Computed values

Within DFT (LDA), a slab cut parallel to the (110) plane of nickel monoaluminide (thickness: approx. 12 Å) is found to have a near-Fermi-level density of states (DOS, window half-width ≈ 0.2 eV) of 0.471 states/eV per atom.

A sheet of Hf2Sn2Te3SSe4 was studied in DFT-PBE, where its near-Fermi-level density of states (DOS, window half-width ≈ 0.4 eV) equals 0.295 states/eV per atom and its mixing energy relative to isostructural HfSnS2Se2 and HfSnTe2Se2 sheets equals 1.601 meV atom⁻¹.

CoNi2Si6 (Immm, orthorhombic) was studied in DFT-PBEsol, where its near-Fermi-level density of states (DOS, window half-width ≈ 0.4 eV) equals 0.173 states/eV per atom.

Within revPBE, ordered Al0.75Ga0.25Sb (P-43m, cubic) is found to have a mean atomic volume of 31 Å3/atom.

cerium sesquioxide (P-3m1, trigonal) was studied in DFT-r2SCAN, where its calculated band gap equals 0.0 eV. Experimentally, Ce2O3 (P-3m1) has a band gap of 2.4 eV (optical measurement).

Within DFT (LDA), a free-standing 2D crystal of Sn2BiNbO6 (R3, rhombohedral) (1 layer thick) is found to have an IP of 5.6 eV.

Within DFT-PBEsol, a (100) slab of scandium niobate (Pmn21, orthorhombic) (t_film = 5.1 Å) is found to have a surface energy of 1.0 J/m2.

A free-standing 2D crystal of Hf2Pt2Se3S5 was studied in DFT-HSE06, where its electron affinity χ equals 4.5 eV.

Within SevenNet-l3i5+D3(BJ) (machine-learned potential), Sb substituting for Se in a sheet of In2SeS (1 in 8) is found to have an energy of substitution of 1.3 eV.

Within DFT-PBEsol, ordered Hf0.25Zr0.75N (P-3m1, trigonal) is found to have a near-Fermi-level density of states (DOS, window half-width ≈ 0.4 eV) of 0.258 states/eV per atom.

Within DFT-PBE, the (010) surface of TaNb3Ru4 (Cmmm) (18.0 Å film) is found to have a surface energy of 2.8 J/m2.

Within PBE+D3(BJ), LaGaTe3 (P3m1, trigonal) is found to have a calculated band gap of 0.3 eV.